Simulation summary

In the lab, SrFeO3 (Pm-3m) shows a band gap of 0.0 eV (film, ellipsometry). Within optPBE-vdW, cubic perovskite SrFeO3 (under biaxial strain of +2% in the (111) plane, other dimensions fixed) is found to have a calculated band-gap energy of 0.00 eV.
Within vdW-DF-C09, Sn3S2Te4 (P3m1) (+4.5% strain along [11-20], no Poisson relaxation) is found to have a calculated band-gap energy of 0.00 eV.
Within r2SCAN+rVV10+SOC, AgC5N6H3 (P21/c) (+2.4% [001] uniaxial strain) is found to have a calculated band-gap energy of 1.48 eV.
Within HSE12s, Rh8Ag (I4/mmm) (on the lattice of Pt8Ag) is found to have a calculated band-gap energy of 0.00 eV.